Computed values

Calculations on CrPb2O5 in C2/m (+1.6% uniaxial strain along [100], other dimensions held) with r²SCAN yield a lowest optical phonon at the zone centre (negative if imaginary) of 37.83 cm⁻¹, a mean electronic relative permittivity of 4.818 and a long-wavelength refractive index (mean over directions) of 2.195. When unstrained CrPb2O5 (phoenicochroite, C2/m) is measured, the refractive index is 2.65 (at 589 nm, greatest principal value).

With GW (G0W0@PBE), we obtain for NbNaO$_{3}$ in R3m (biaxially strained by +1.5% in the (0001) plane, cell otherwise fixed) a calculated band gap of 4.03 eV. Measurements on unstrained NbNaO3 (Pbcm) find a band gap of 3.28 eV (approximate).

Calculations on VScF$_{6}$ in P$\bar{3}$1m with r²SCAN (remark: doubtful: it includes the strain energy of another functional's geometry) yield an energy of formation of -3.48 eV per atom.

Calculations on 10H-ZnS in P63mc (-2.4% uniaxial strain along [0001]) with SevenNet-0 (machine-learned potential) yield an energy relative to the unstrained cell of 3.785 meV/atom and a uniaxial stress, positive in tension of -2.451 GPa.

Calculations on Cd$_{6}$S$_{3}$Se$_{2}$Te in P4/mmm (6 GPa) with PBE yield a change in volume of -7.672 %.

Calculations on hcp Cu in P6$_{3}$/mmc with GFN1-xTB (tight binding) yield a volume of 14.0 Å³ per atom. When Cu (Fm-3m) is measured, the volume is 11.83 Å³/atom (diffraction).

Calculations on magnesioferrite (Fe$_{2}$MgO$_{4}$) with CHGNet 0.3.0 (machine-learned potential) (remark: not the ground state) yield a shear modulus (Hill average) of 42.63 GPa, a Young's modulus (Hill average) of 113.2 GPa, an elastic constant C11 of 148.1 GPa, an elastic constant C12 of 90.12 GPa, an elastic constant C44 of 55.22 GPa and a Poisson's ratio (Hill average) of 0.328. Experimentally, Fe2MgO4 (alloy, Fd-3m) has a shear modulus of 80.1 GPa (ultrasonics at 300 MPa).

With PBEsol, we obtain for GeSn$_{2}$N$_{4}$ in P2$_{1}$/m (+2% strain applied along the [001] axis) (remark: doubtful) a hole mass (harmonic mean over directions) of 3.619 m_e.

Calculations on L12 Ni3Mn in Pm-3m (+1% biaxial strain in the (111) plane) with MACE-MPA-0 (machine-learned potential) yield an energy relative to the unstrained cell of 2.762 meV/atom and a mean in-plane stress, positive in tension of 3.783 GPa.

With MACE-MPA-0 (machine-learned potential), we obtain for Pb$_{2}$Cd$_{4}$S$_{3}$Se$_{3}$ in P3m1 an energy of formation of -0.54 eV per atom.

Calculations on ordered HgS$_{0.2}$Te$_{0.8}$ in R3m with Stillinger-Weber (force field) yield a volume of 31.7 Å³ per atom.

Calculations on Mn$_{2}$BaAs$_{4}$ in Fddd with PBE yield an energy of formation of -0.36 eV per atom.

With optB86b-vdW, we obtain for rutile-type ZrO2 in P42/mnm (remark: doubtful: it includes the strain energy of another functional's geometry) an energy relative to the P21/c structure of 69.75 meV/atom.

With PBE, we obtain for Ta$_{2}$SrBaO$_{6}$ in Amm2 (4 GPa) a volume of 13.3 Å³ per atom.

Calculations on ZnCdMg$_{6}$O$_{8}$ in Cmmm with r²SCAN (remark: doubtful: it includes the strain energy of another functional's geometry) yield an energy of formation of -2.58 eV per atom.

Calculations on ordered Si$_{0.25}$Ge$_{0.75}$ in P3m1 ((0001) plane strained biaxially by -1.5%) with Tersoff (force field) yield a volume of 21.4 Å³ per atom.